DFT results

Calculations on a neutral Ge vacancy (site 1 of 6) in Ge8S3Se5 (space group P1) (32-atom cell) with r²SCAN yield a calculated largest spacing between adjacent energy levels near the Fermi level of 1.294 eV and a calculated energy of the lowest unoccupied state relative to the highest occupied state of 0.000 eV. With PBEsol, we obtain for TiKPSe₅ (space group P1̄) a calculated largest spacing between adjacent energy levels near the Fermi level of 0.773 eV and a calculated energy of the lowest unoccupied state relative to the highest occupied state of 0.773 eV. With HSE06, we obtain for Al substituting for Zn (site 1 of 3) in HgZnTe2 (space group P1) (1 in 6) a calculated largest spacing between adjacent energy levels near the Fermi level of 0.702 eV and a calculated energy of the lowest unoccupied state relative to the highest occupied state of 0.000 eV. Calculations on Sb substituting for Te in W2Se3Te (space group P2/m) (1 in 4) with vdW-DF2 yield a calculated largest spacing between adjacent energy levels near the Fermi level of 0.790 eV and a calculated energy of the lowest unoccupied state relative to the highest occupied state of 0.000 eV. With HSE06, we obtain for a Sn atom occupying a Si lattice site (SnSi) in Bi₂Si₂O₇ (space group C2/m) (1 in 6) a calculated largest spacing between adjacent energy levels near the Fermi level of 3.269 eV and a calculated energy of the lowest unoccupied state relative to the highest occupied state of 3.269 eV. With revPBE0, we obtain for an Ag atom occupying a Mg lattice site (AgMg) in rutile MgF₂ (1 in 8) a calculated largest spacing between adjacent energy levels near the Fermi level of 4.335 eV, a calculated energy of the lowest unoccupied state relative to the highest occupied state of 3.224 eV, a total magnetization of the cell of 1 μB and a largest single-site spin moment (m_max) of 0.698 μB. Experimentally, undoped MgF2 (P42/mnm) has a band gap of 12.4 eV (reflectance). With PBE0, we obtain for anti-Ruddlesden–Popper Bi₂Ca₄O a calculated largest spacing between adjacent energy levels near the Fermi level of 2.051 eV and a calculated energy of the lowest unoccupied state relative to the highest occupied state of 2.051 eV. With r²SCAN, we obtain for neutral Si on the Ge site (SiGe) (site 1 of 2) in Ge₃Si₅ (space group P4̄m2) (32-atom cell) a calculated largest spacing between adjacent energy levels near the Fermi level of 0.710 eV and a calculated energy of the lowest unoccupied state relative to the highest occupied state of 0.710 eV. With GW (G0W0@HSE06), we obtain for neutral S on the Se site (SSe) in W₂SSeTe₂ (space group P3m1) (24-atom cell) a calculated largest spacing between adjacent energy levels near the Fermi level of 0.978 eV and a calculated energy of the lowest unoccupied state relative to the highest occupied state of 0.978 eV. Calculations on a neutral Se vacancy (VSe) (site 1 of 2) in W₂SSe₂Te (space group P3m1) (24-atom cell) with HSE06+D3(BJ) yield a calculated largest spacing between adjacent energy levels near the Fermi level of 0.771 eV and a calculated energy of the lowest unoccupied state relative to the highest occupied state of 0.771 eV. Calculations on Al₄Ga₃P₄As₃ (space group R3m) with r²SCANh yield a calculated largest spacing between adjacent energy levels near the Fermi level of 2.030 eV and a calculated energy of the lowest unoccupied state relative to the highest occupied state of 2.030 eV. With HSE06, we obtain for a neutral Sn vacancy (VSn) (site 1 of 2) in strontium calcium tin telluride SrCaSn₂Te₄ (space group P2/m) (32-atom cell) a calculated largest spacing between adjacent energy levels near the Fermi level of 1.675 eV and a calculated energy of the lowest unoccupied state relative to the highest occupied state of 0.000 eV. Calculations on a neutral Al vacancy (VAl) (site 3 of 3) in Al₃Ga₃P₄As₂ (space group Pm) (24-atom cell) with PBEsol yield a calculated largest spacing between adjacent energy levels near the Fermi level of 1.144 eV and a calculated energy of the lowest unoccupied state relative to the highest occupied state of 0.000 eV. Calculations on a Be atom occupying an Al lattice site (BeAl) (site 2 of 3) in Al₃Ga₂PAs₄ (space group R3m) (1 in 21) with HSE06 yield a calculated largest spacing between adjacent energy levels near the Fermi level of 1.970 eV and a calculated energy of the lowest unoccupied state relative to the highest occupied state of 0.000 eV. With HSE06, we obtain for Ba₂NCl (space group R3̄m) a calculated largest spacing between adjacent energy levels near the Fermi level of 1.960 eV and a calculated energy of the lowest unoccupied state relative to the highest occupied state of 1.960 eV. Calculations on BN (space group F4̄3m) with HSE06@PBE yield a calculated largest spacing between adjacent energy levels near the Fermi level of 5.867 eV and a calculated energy of the lowest unoccupied state relative to the highest occupied state of 5.867 eV. When it is measured, the band gap is 6.0 eV (cubic, uncertainty 0.5 eV, X-ray emission spectra).